Computed values

compound, symmetry, case, method, remark, ionization potential (IP) [eV], lab value
ZnO (10-10), -, 11.2 Å slab, HSE06@PBE, -, 7.34, ionisation energy = 8 eV ((10-10) face)
NaPF6 (001), Fm-3m, 7.8 Å slab, PBEsol, -, 9.53, -
CuPt-ordered GaAlAs2 (11-20), R3m, 6.1 Å slab, MS2, -, 5.41, -
Bi2Te2S, -, "neutral missing Te atom in a sheet, calculated in a cell of 35 atoms", PBEsol, -, 5.21, -
Bi3SbTe6, -, "neutral missing Te atom (site 5 of 6) in a sheet, calculated in a cell of 20 atoms", PBEsol, doubtful, 4.76, -
ilmenite-type MgSnO3 (0001), -, 9.4 Å slab, LDA, -, 6.17, -
ScSbSe2Te, R3m, "atomically thin sheet, number of layers: 1", HSE06, doubtful, 4.94, -
4H-SnS2, -, "atomically thin sheet, 3 ML", r2SCAN, -, 6.97, SnS2 (P-3m1): ionisation energy = 6.54 eV
wurtzite GaN, P63mc, "(10-10) surface, 13.9 Å film", revPBE, -, 5.42, GaN (P63mc): ionisation energy = 7.5 eV (p-type; sum of electron affinity and band gap)
CdI2-type SnSe2, -, "atomically thin sheet, 2 ML", HSE03, -, 6.34, -
ZrTi3O8 (100), Cmmm, 9.9 Å slab, PBE0, -, 8.83, -
wurtzite AlP (10-10), P6_3mc, 16.7 Å slab, HSE06@PBE, -, 6.16, -